{"compound": "Al2TiN3", "space_group": "Cmmm", "system": "on the lattice of Sc2TiN3", "method": "r2SCAN-L", "density of states within about 0.4 eV of the Fermi level [states/eV per atom]": 0.283}
{"compound": "In2Sb4O8BrCl", "space_group": "I4/mmm", "method": "PBEsol", "mean electron mass [m_e]": 0.25}
{"compound": "Co4Al3Ni", "space_group": "Immm", "method": "PBEsol", "density of states within about 0.2 eV of the Fermi level [states/eV per atom]": 1.003, "spin polarisation near the Fermi level [%]": -58.09, "largest spin moment on one atom [μB]": 1.477}
{"compound": "SmYCo", "space_group": "Immm", "system": "-1% equibiaxial strain in (100)", "method": "PBEsol+DMFT", "largest lasting moment of a d shell in the paramagnet [μB]": 0.156, "largest instantaneous moment of a d shell [μB]": 1.423, "mass enhancement of the quasiparticles": 1.132}
{"compound": "SrPbTe2", "space_group": "P4/mmm", "method": "r2SCAN", "elastic constant C33 [GPa]": 95.50, "elastic constant C44 [GPa]": 12.88, "Poisson's ratio (Hill average)": 0.258, "longitudinal speed of sound in a polycrystal [km/s]": 3.290, "transverse speed of sound in a polycrystal [km/s]": 1.878, "elastic Debye temperature [K]": 187.5}
{"compound": "La3Sb2Te", "space_group": "P-3m1", "method": "MACE-MPA-0 (machine-learned potential)", "remark": "without LO-TO splitting", "top optical phonon [cm-1]": 133}
{"compound": "LaPt2Ga2", "space_group": "P4/nmm", "method": "HSEsol", "remark": "without LO-TO splitting", "top optical phonon [cm-1]": 235}
{"compound": "A15 V3Ir", "space_group": "Pm-3n", "system": "-1.2% biaxial strain in the (110) plane", "method": "r2SCAN", "remark": "doubtful", "density of states within about 0.2 eV of the Fermi level [states/eV per atom]": 0.603}
{"compound": "calcium selenide", "space_group": "R-3m", "method": "vdW-DF-cx", "hole mass (harmonic mean over directions) [m_e]": 0.943}
{"compound": "InAl5P2Sb4", "space_group": "Cm", "method": "r2SCAN-L", "calculated smallest direct gap [eV]": 0.590}
{"compound": "Na2MgSnS4", "space_group": "I-42m", "method": "PET-MAD-S 1.6+D3(BJ) (machine-learned potential)", "lowest optical phonon at the zone centre (negative if imaginary) [cm⁻¹]": 67.19}
{"compound": "Cd4N2Se", "space_group": "Cmcm", "method": "PBEsol", "volume [Å³/atom]": 17}
{"compound": "Fe3Cu5", "space_group": "P2/m", "system": "at p = 16 GPa", "method": "PBEsol+DMFT", "calculated band gap [eV]": 0.0}
{"compound": "lead dioxide", "space_group": "C2/m", "observed": "PbO2 (P42/mnm): volume = 13.87 Å³/atom (diffraction)", "method": "MACE-MPA-0 (machine-learned potential)", "volume [Å³/atom]": 15}
{"compound": "WPd7", "space_group": "I4/mmm", "method": "vdW-DF3-opt1", "density of states within about 0.2 eV of the Fermi level [states/eV per atom]": 0.753}
{"compound": "NbRu4Al3", "space_group": "Cmmm", "system": "(100)-plane biaxial strain: +1.6%, cell clamped out of plane", "method": "HSE06", "density of states within about 0.2 eV of the Fermi level [states/eV per atom]": 0.256, "energy relative to the unstrained cell [meV/atom]": 12.26, "mean in-plane stress, positive in tension [GPa]": 8.559}
{"compound": "aluminum titanate", "space_group": "Pnnm", "method": "HSE06", "calculated band gap [eV]": 5.6}
{"compound": "high quartz (silica)", "observed": "volume = 13.23 Å³/atom (diffraction)", "method": "BKS (force field)", "volume [Å³/atom]": 14}
{"compound": "Mn2FeAl3", "space_group": "P4/mmm", "method": "PBEsol+SOC", "density of states within about 0.4 eV of the Fermi level [states/eV per atom]": 0.875, "largest spin moment on one atom [μB]": 2.065, "largest orbital moment on one atom, in size [μB]": 0.045}
{"compound": "V2Pt3Zn", "space_group": "P4/mmm", "system": "+1.6% equibiaxial strain in (110)", "method": "PET-OMat-S (machine-learned potential)", "energy relative to the unstrained cell [meV/atom]": 5.979, "mean in-plane stress, positive in tension [GPa]": 4.022}
{"compound": "GdCuF6", "space_group": "R-3m", "method": "SevenNet-0 (machine-learned potential)", "lowest optical phonon at the zone centre (negative if imaginary) [cm⁻¹]": -55.16}
{"compound": "Co4IrPtNi2Al8", "space_group": "Fmm2", "method": "MACE-MPA-0 (machine-learned potential)", "energy of formation [eV/atom]": -0.7}
{"compound": "Sc3Sn", "space_group": "Pm-3m", "method": "SevenNet-0 (machine-learned potential)", "bulk modulus [GPa]": 69}
{"compound": "Ge3Sc2Se3Te3", "space_group": "R3m", "method": "PET-OMat-S (machine-learned potential)", "remark": "doubtful: it includes the strain energy of another functional's geometry", "energy of formation [eV/atom]": -0.7}